{"formula": "ReCl3", "sg": "R-3m", "xc": "PBE", "remark": "it relaxed far from the starting structure", "E_form [eV/atom]": -0.73, "measured": "formation enthalpy -264 kJ/mol, or -0.684 eV/atom (298 K)"}
{"formula": "orthorhombic CuFe2S3", "xc": "r2SCAN+rVV10", "site-resolved spin magnetic moment of Fe [μB]": 3.21, "measured": "ordered moment 3.2 μB (orthorhombic cubanite, single crystal, for Fe, neutron diffraction)"}
{"formula": "ZrSiS", "sg": "P4/nmm", "xc": "r2SCAN", "E_form [eV/atom]": -1.36}
{"formula": "Cs2Ge3Te8Zn", "sg": "#19", "xc": "rev-vdW-DF2", "cell parameter a [angstrom]": 8.183, "b-axis lattice constant [angstrom]": 13.067, "cell parameter along the c axis [angstrom]": 18.866, "measured": "a = 8.134, b = 13.114, c = 18.826 Å (293 K, diffraction, on the paper's own axes)"}
{"formula": "Ba2GaSe4", "sg": "#14", "xc": "optB88-vdW", "cell parameter a [angstrom]": 13.292, "b-axis lattice constant [angstrom]": 6.470, "cell parameter along the c axis [angstrom]": 20.743, "∠(a, c) [degrees]": 104.60, "measured": "a = 13.239, b = 6.431, c = 20.643 Å (single crystal, single-crystal X-ray diffraction, on the paper's own axes)"}
{"formula": "β′-CuZn", "xc": "r2SCAN", "P-wave velocity [km s⁻¹]": 4.68, "Debye temperature [K]": 282, "measured": "Debye temperature 288 K (from elastic constants, low-temperature elastic constants)"}
{"formula": "hexagonal La2O2S", "sg": "P-3m1", "case": "on the r2SCAN structure", "xc": "DD-RSH-CAM with spin-orbit coupling", "calculated direct band gap [eV]": 5.13}
{"formula": "hcp dysprosium", "sg": "#194", "xc": "rVV10", "B0 [GPa]": 43, "measured": "bulk modulus 38.4 GPa (measurement temperature between 1 and 300 K)"}
{"formula": "Ba2BiInS5", "sg": "Cmc21", "xc": "HSE06", "calculated direct band gap [eV]": 2.80}
{"formula": "BaSO4", "sg": "Pnma", "xc": "PBE+D3", "remark": "of the electrons alone, at long wavelengths", "RI": 1.69, "n_max − n_min": 0.0153, "measured": "refractive index 1.64 (rhombic, anisotropic), size of the birefringence 0.012 (barytes, at 589 nm, gamma minus alpha)"}
{"formula": "cesium hydroxide", "sg": "#36", "xc": "r2SCAN0", "calculated direct band gap [eV]": 6.67}
{"formula": "bismuth oxyselenide", "sg": "#139", "case": "on the r2SCAN structure", "xc": "LC-ωPBE", "calculated bandgap energy [eV]": 5.29}
{"formula": "Pb2MnO4", "sg": "P-421c", "xc": "PBE+U", "magnetization M [μ_B/atom]": 0.43}
{"formula": "O'3-sodium nickel oxide", "sg": "#12", "xc": "LDA", "B0 [GPa]": 140, "measured": "bulk modulus 119.6 GPa (monoclinic Jahn-Teller distorted layered, 290 K, high-pressure neutron powder diffraction)"}
{"formula": "half-Heusler CdLiP", "sg": "#216", "xc": "PBE0", "cell parameter a [angstrom]": 6.086, "measured": "a = 6.087 Å (experimental value quoted from Pearson's Handbook)"}
{"formula": "vanadium", "sg": "#229", "case": "on the r2SCAN structure", "xc": "RPA", "B0 [GPa]": 169, "measured": "bulk modulus 162 GPa"}
{"formula": "calcite-type vanadium borate", "xc": "r2SCAN+U", "magnetization M [μ_B/atom]": 0.40, "measured": "saturation moment per atom 0.362 μB (single crystal, static magnetisation)"}
{"formula": "BIBO (bismuth triborate)", "xc": "HSE06", "calculated direct band gap [eV]": 5.81}
{"formula": "cadmium tin phosphide chalcopyrite", "xc": "AM05", "E_form [eV/atom]": -0.10, "measured": "formation enthalpy -89.8 kJ/mol"}
{"formula": "face-centered cubic iridium", "xc": "r2SCAN+rVV10", "B0 [GPa]": 392, "measured": "bulk modulus 360 GPa (fcc, powder, 298 K, XRD compression EoS fit)"}
{"formula": "Ca(OH)2", "sg": "P-3m1", "xc": "r2SCAN", "E_form [eV/atom]": -2.02, "measured": "formation enthalpy -235.8 kcal/mol (portlandite, 298 K)"}
{"formula": "calcium carbide", "sg": "#139", "xc": "PBE0", "E_form [eV/atom]": -0.03, "measured": "formation enthalpy -14.2 kcal/mol (298 K)"}
{"formula": "AsCu4KS4", "sg": "#4", "case": "on the r2SCAN structure", "xc": "r2SCAN0", "calculated bandgap energy [eV]": 3.09}
{"formula": "barium magnesium fluoride", "sg": "#36", "xc": "B3LYP, Reuss's bound, as under hydrostatic pressure", "B0 [GPa]": 57, "measured": "bulk modulus 60.65 GPa (orthorhombic, 293 K, adiabatic, Hill average of single-crystal constants, ultrasonic pulse)"}
{"formula": "cesium arsenide", "sg": "#185", "case": "on the r2SCAN+rVV10 structure", "xc": "LC-ωPBE", "calculated direct band gap [eV]": 4.78}
{"formula": "Be3Mn4O12SSi3", "sg": "#218", "xc": "HSEsol", "B0 [GPa]": 127, "measured": "bulk modulus 111 GPa (helvite, single crystal, single-crystal compression)"}
{"formula": "dinickel silicide", "sg": "#62", "xc": "BLYP", "remark": "it relaxed far from the starting structure", "mean atomic volume [Å³/atom]": 12.0, "measured": "volume 10.92 Å³/atom (diffraction)"}
{"formula": "wulfenite (lead molybdate)", "xc": "r2SCAN0", "ε(0)": 32.4, "measured": "static permittivity 34 (in the basal plane, 297.5 K, dielectric measurement at 1.59 kHz)"}
{"formula": "rock-salt TiN", "sg": "Fm-3m", "xc": "r2SCAN+D4", "single-crystal elastic constant C33 [GPa]": 637, "single-crystal elastic constant C44 [GPa]": 183, "single-crystal elastic constant C66 [GPa]": 183, "measured": "C44 163 GPa (cubic)"}
{"formula": "lead fluoride", "sg": "#225", "xc": "PBE", "ε(0)": 35.6, "measured": "static permittivity 29.3 (cubic, temperature doubtful, printed as about 20 K)"}
{"formula": "rock-salt cesium fluoride", "sg": "#225", "case": "on the r2SCAN structure", "xc": "G0W0 from r2SCAN", "calculated bandgap energy [eV]": 9.06, "measured": "band gap 10.0 eV"}
{"formula": "CdCs2Ge3Se8", "sg": "#19", "xc": "revPBE+D3", "mean atomic volume [Å³/atom]": 30.3, "measured": "volume 31.10 Å³/atom (293 K, diffraction)"}